Computed values

Sr3OS2 [#15] by HSE06 => theoretical band gap 3.6 eV
MnAlO4 [#109] by r2SCAN+U => formation energy -2.2 eV/atom
ordered In0.5Ga1.5O3 [#8] by GW (G0W0 from r2SCAN) => theoretical band gap 3.9 eV [measured: In0.5Ga1.5O3 (alloy, monoclinic beta-Ga2O3 type (dominant), C2/m): band gap = 4.55 eV (film)]
K(O2)4 [P1] by r2SCAN => field gradient Vzz (K) 0.86 ×10²¹ V/m², field gradient's asymmetry (K) 0.87, quadrupole coupling size (K) 1.25 MHz, highest NQR line (K) 0.698 MHz
LuSc(BO3)2 [#148] by r2SCAN => electron density of states mass 4.3 m_e, effective density of conduction states at 300 K 2.2e+20 per cm³, distance to the next conduction band 0.28 eV, hole mass 1.8 m_e, hole density of states mass 4.3 m_e, effective density of valence states at 300 K 2.2e+20 per cm³
Na3BaSr2Sb2As [Amm2] by r2SCAN+rVV10 => nearest neighbours (Na–As) 3.03 Å, nearest neighbours (Na–Sb) 3.16 Å, nearest neighbours (Sr–As) 3.26 Å, nearest neighbours (Ba–As) 3.37 Å
Ta2Co2Pd [#127] by r2SCAN => plasma frequency 2.86 eV, rms Fermi velocity 3.29 ×10⁵ m/s, resistivity times mean free path 21.3 ×10⁻¹⁶ Ω m², lowest plasma frequency 2.28 eV, highest plasma frequency 3.76 eV, resistivity times mean free path along best axis 13.8 ×10⁻¹⁶ Ω m²
CuFeTeO6 [#102] by r2SCAN+U => other spins edge below the valence band top 0.03 eV, other spins edge above the conduction band bottom 1.58 eV